Simulation summary

PbGe2SeTe2 (I4/mmm) was studied in r2SCAN+rVV10 (remark: doubtful: it includes the strain energy of another functional's geometry), where its energy of formation equals -0.21 eV/atom. IrFe5 (C2/m) was studied in PET-OMat-S (machine-learned potential), where its lowest optical phonon at the zone centre (negative if imaginary) equals 115.9 cm⁻¹. Within PET-MAD-S 1.6+D3(BJ) (machine-learned potential), C10H8I2N2Pt (C2/c) is found to have a lowest optical phonon at the zone centre (negative if imaginary) of 15.44 cm⁻¹. Within HSE12s, B-type scandium(III) oxide (C2/m) (3 GPa) is found to have a volume of 10.8 Å³/atom. As measured, Sc2O3 (Ia-3) at ambient pressure has a volume of 11.92 Å³/atom (diffraction). Within PET-OMat-S (machine-learned potential), NbRu4Al (F-43m) is found to have a lowest optical phonon at the zone centre (negative if imaginary) of -67.94 cm⁻¹. Within PBEsol, Hf2NbGa (Cmcm) is found to have a volume of 18.4 Å³/atom. Within SOGGA, ScSiGe (Cmcm) is found to have an energy of formation of -0.57 eV/atom. Within LAK, open-framework silicon (Si24) is found to have a volume of 21.8 Å³/atom. In the lab, Si (Fd-3m) shows a volume of 20.02 Å³/atom (diffraction). Within LDA, BaSr3SeTe3 (Amm2) ((010) biaxial strain, ε = +1%) (remark: doubtful) is found to have a mean electron mass of 0.32 m_e. Li2UO4 (I4/mmm) was studied in revTPSS, where its volume equals 14.1 Å³/atom. When Li2UO4 (Pnma) is measured, the volume is 11.73 Å³/atom (diffraction). Within BEEF-vdW, Sr2CdSeO6 (Fm-3m) (remark: without LO-TO splitting) is found to have a top optical phonon of 697 cm-1. Lu4AlSiNO8 (P21/c) was studied in PBEsol (remark: without LO-TO splitting), where its top optical phonon equals 1029 cm-1.